Simulation summary

r²SCAN+D3(BJ) gives trigonal Pt3SeS3Te2 (P3m1) (ε_biax = -1.2% in the (0001) plane) a volume of 20.6 Å³ per atom.
HSE12 gives tetragonal BaAgAu2Ga (I-4m2) a volume of 24.3 Å³ per atom.
r²SCAN predicts that Ca3ZnAl3Ge2 (P-62m) has a volume of 20.8 Å³ per atom.
When unstrained Gd2O3 (Ia-3) is measured, the volume is 15.80 Å³/atom (293 K, diffraction). GGA-PBEsol gives A-type Gd2O3 (ε_biax = -1.2% in the (10-10) plane) a volume of 13.7 Å³ per atom.
Experiment gives unstrained Fe (Im-3m) a volume of 11.73 Å³/atom (diffraction). PET-OMat-S (machine-learned potential) predicts that hcp Fe (P63/mmc) (+1.5% biaxial strain in the (11-20) plane) has a volume of 10.5 Å³ per atom.
GGA-PBEsol gives monoclinic Au2B2STe2Se (C2) a volume of 19.9 Å³ per atom.
In the lab, Zn2SiO4 (R-3) shows a volume of 12.46 Å³/atom (diffraction). GGA-PBEsol predicts that tetragonal Zn2SiO4 (I-42m) has a volume of 12.3 Å³ per atom.
r²SCAN+SOC gives orthorhombic MgHgTe2 (Pmn21) (external pressure of 1 GPa) a volume of 33.6 Å³ per atom.